Computed values

- CoMn2O4 (I41/amd), temperature: 300, mass of: O, mass: 55.0: Boltzmann equation in r2SCAN+U, with O's mass set to 55 mean relative phonon linewidth at 300 K (BTE, r2SCAN+U, one element's mass changed) 0.89 %, interband tunnelling share of the lattice thermal conductivity at 300 K (Boltzmann equation, r²SCAN+U, modified mass for one element) 3.68 %, 4ph share of the total scattering rate of heat-carrying phonons at 300 K (r2SCAN+U phonon BTE, mass substitution on one element) 7.1 %, mean free path above which phonons carry half of the heat at 300 K (Boltzmann transport equation, r²SCAN+U, altered mass for one element) 46.5 nm
- LuGa3 (Pm-3m), (221) surface: r²SCAN surface energy per unit area 1.10 J/m²
- Be$_2$CuGaTe$_4$ (I$\bar{4}$, #82), temperature: 300: r²SCAN lattice thermal conductivity κ$_L$ in the c direction at 300 K from the phonon BTE with the r2SCAN functional 16.93 W/mK
- Ga$_2$Zr$_3$ (P4/mbm, #127): r²SCAN volume 20.0 Å3/atom; vs experiment: volume 19.94 Å³/atom (diffraction)
- GeNZr$_3$ (Cmcm, #63): linear response in r2SCAN total EPC strength 0.37
- NbRhSb (Pnma), (100) surface: r²SCAN surface energy per unit area 0.93 J/m²
- BrF$_3$RbSb (P$\bar{1}$, #2): Boltzmann equation in r2SCAN+rVV10 r2SCAN BTE coherent share of κ$_{lat}$ at 300 K 27.62 %, κ$_L$,max/κ$_L$,min at 300 K (r2SCAN, BTE) 1.45, smallest eigenvalue of the κ$_L$ tensor at 300 K (r2SCAN-BTE) 0.56 W/mK, mean fractional phonon linewidth at T = 300 K from r²SCAN Boltzmann transport calculations 6.37 %, average κ$_L$ at 300 K (BTE, r2SCAN) 0.66 W/mK
- Mn$_2$O$_6$Pb (P$\bar{3}$1m, #162): r²SCAN net magnetic moment μ 0.00 Bohr magnetons per atom